At the r2SCAN+D3(BJ) level, triclinic MoW₂TaS₈ (P1) shows an electronic density of states near the Fermi level (within about 0.4 eV) of 0.237 states/eV per atom.
At the B1WC level, a neutral vacant Se site (Va_Se) in trigonal Bi₃Te₂Se (P3̄m1) (36-atom supercell) (remark: doubtful) shows a calculated max. energy gap near E_F of 0.464 eV and a calculated E_gap (HOMO-LUMO) of 0.464 eV.
According to optB88-vdW, the (101̄0) rhombohedral AgIrLa₂ surface (R3̄m) (film 12.1 angstroms in thickness) has an electronic density of states near the Fermi level (within about 0.2 eV) of 0.761 states/eV per atom.
At the HISS+SOC level, the (100) surface of MgAuZn2 (I4/mmm) (6.0 Å film) shows a calculated E_gap of 0.00 eV.
At the GGA-PBEsol level, Co-site Ag (Ag_Co) in L10 PtCo (site fraction 1/16) shows a substitutional energy of 0.80 eV.
According to vdW-DF2, monoclinic Fe₂Y₅ (C2/c) has an electronic density of states near the Fermi level (within about 0.4 eV) of 1.083 states/eV per atom.
According to HISS+SOC, the (10-10) surface of Ba3Se2Po (P-3m1) (16.4 Å film) has a conduction band minimum below the vacuum level of 2.48 eV.
According to HSE, cubic tantalum metal (Fd3̄m) has an electronic density of states near the Fermi level (within about 0.4 eV) of 0.980 states/eV per atom.
At the PET-OMAD-S (machine-learned potential) level, hexagonal Cu₃Ca₃AsPSb (P6̄2c) shows a Hill-averaged shear modulus G_H of 48.15 GPa, a Young's modulus (Voigt–Reuss–Hill average) of 118.2 GPa, a max. Γ phonon freq. (computed cell) of 312.4 cm⁻¹, an E_mix (ref. Ca₃Cu₃As₂Sb and Ca₃Cu₃P₂Sb, both P6̄2m) of 0.400 meV/atom, a ν_H of 0.227 and a longitudinal sound velocity v_l (polycrystalline) of 5.057 km s⁻¹.
At the GGA-PBEsol level, a (110) film of Co3Pt2Al (about 8 Å thick ({110} on the underlying tetragonal axes), with Cu for the outermost Al) shows a work function φ of 5.10 eV.
According to r²SCAN, Hf5Pt3 (I4/mcm) has a unit-cell edge length a of 6.783 Å and a c of 13.70 Å.
At the rigid-ion Morse (force field) level, monoclinic germania (C2/m) shows a volume per atom of 9.9 A^3/atom. In the lab, GeO2 (P42/mnm) shows a volume of 9.26 Å³/atom (diffraction).
At the HSE level, monoclinic Ti₂NbTe₂Se₄ (C2/m) (remark: doubtful: it includes the strain energy of another functional's geometry) shows an E_form of -1.00 eV/atom.
According to HSE, the (100) triclinic BaI₄ surface (P1̄) (film 23.0 angstroms in thickness) has an E_surf of 0.11 J/m2.
At the r²SCAN level, a neutral vacant Hg site (Va_Hg) in trigonal HgGeTe (P3m1) (27-atom supercell, elemental reference states) shows a defect formation enthalpy ΔH_f of 0.12 eV.
At the r2SCAN+D3(BJ) level, the (100) monoclinic SnCdK₂S₄ surface (C2) (film 7.1 angstroms in thickness) shows a calculated minimum direct band gap of 2.446 eV.